Computed values

NaCuO2 [C2/m]; PET-OMAD-S (machine-learned potential); volume: 11.6 Å³/atom; vs expt.: volume 11.45 Å³/atom (diffraction)
B3 ZnO; SCAN; volume: 11.7 Å³/atom; vs expt.: ZnO (P63mc): volume 11.90 Å³/atom (293 K, diffraction)
rock-salt ZrC [Fm-3m, no. 225]; CHGNet 0.3.0 (machine-learned potential); volume: 13.1 Å³/atom; vs expt.: volume 12.98 Å³/atom (298 K, diffraction)
cubic Mg₂Si, biaxially strained by -1.6% in the (001) plane; LDA; volume: 19.9 Å³/atom; vs expt.: unstrained Mg2Si (Fm-3m): volume 21.22 Å³/atom (diffraction)